Within GGA-PBEsol, GeSi9 [I-4m2] (+0.8% uniaxial strain along [100]) is found to have an effective mass of electrons of 0.26 mₑ.
Within GGA-PBE, Hf2TiNb2N5 [Immm] (+0.75% biaxial strain in the (010) plane) is found to have an average volume per atom of 11.0 Å3/atom.
As measured, Si (Fd-3m) has a volume of 20.02 Å³/atom (298 K, diffraction). Within AM05, R8 Si [#148] is found to have an average volume per atom of 17.9 Å3/atom.
Within r²SCAN+rVV10, the lead zinc sulfide PbZnS2 [#187] is found to have a ΔH_f of -0.59 eV per atom.
Within PET-OMAD-S (machine-learned potential), the tungsten molybdenum oxide WMoO6 [#103] is found to have an average volume per atom of 13.6 Å3/atom.
In2Na2GeS6 [#9] was studied in revPBE, where its effective mass of electrons equals 0.31 mₑ.
Within GGA-PBEsol, HfZrW2Mo2 [Imm2] (+2.25% biaxial strain in the (001) plane, other dimensions held) is found to have a nearest-neighbor distance averaged over all atoms of 2.840 Å, a d_min(Zr–first shell) of 3.134 Å and a distance from Zr to its farthest first-shell neighbor of 3.322 Å.
the lead scandium selenide Pb2Sc2Se5 [#164] (P-3m1-ordered, unlike-pair fraction 43%) was studied in GGA-PBE (remark: doubtful), where its density of states N(E) averaged over approximately E_F ± 0.4 eV equals 0.198 states/eV per atom.
A 2D form of W3S5Se (+1.5% uniaxial strain along the shortest lattice vector) was studied in PET-OMAD-S (machine-learned potential), where its E_strained − E_unstrained equals 2.289 meV/atom and its uniaxial membrane stress (negative in compression) equals 1.798 N/m.
Within GGA-PBEsol, Sr2HfSnO6 [I4/m] is found to have a wavenumber of the lowest-lying optical phonon at the Brillouin zone centre (negative if imaginary) of -73.61 cm-1, a direction-averaged optical dielectric constant of 4.264, a static refractive index n(0) averaged over directions of 2.065 and a birefringence (n_e − n_o) of 0.031.
Within B3LYP, Rb2Cs2Cl3Br [#99] ((100) biaxial strain, ε = -0.8%) is found to have a calculated minimum direct energy gap of 6.182 eV.
Within PBE+D4, the La-In-Ga compound LaInGa [#187] ((10-10) biaxial strain, ε = -0.75%) is found to have a density of states N(E) averaged over approximately E_F ± 0.2 eV of 0.564 states/eV per atom and a mean Fermi velocity ⟨v_F⟩ of 4.936 10⁵ m/s.
Within rev-vdW-DF2, Mn2OSeI2 [#25] is found to have a crystal density of 5.150 g/cc, a nearest-neighbor distance averaged over all atoms of 2.420 Å, a cell parameter a of 3.523 Å, a unit cell dimension b of 4.884 Å, a unit-cell edge length c of 8.595 Å and an average distance from the Mn site to the atoms in its nearest-neighbour shell of 2.397 Å.
MgCdB2C2 [Pmm2] was studied in PET-OMat-S (machine-learned potential) (remark: doubtful: it relaxed to a cell whose proportions differ from the given one's by over 8%), where its wavenumber of the lowest-lying optical phonon at the Brillouin zone centre (negative if imaginary) equals -125.8 cm-1.
KO3Br [#160] ((0001) biaxial strain, ε = -3%) was studied in GLLB-SC, where its effective mass of electrons equals 1.03 mₑ.
the tungsten titanium carbide WTiC2 [#166] was studied in GGA-PBE, where its density of states N(E) averaged over approximately E_F ± 0.2 eV equals 0.318 states/eV per atom and its mean Fermi velocity ⟨v_F⟩ equals 5.915 10⁵ m/s.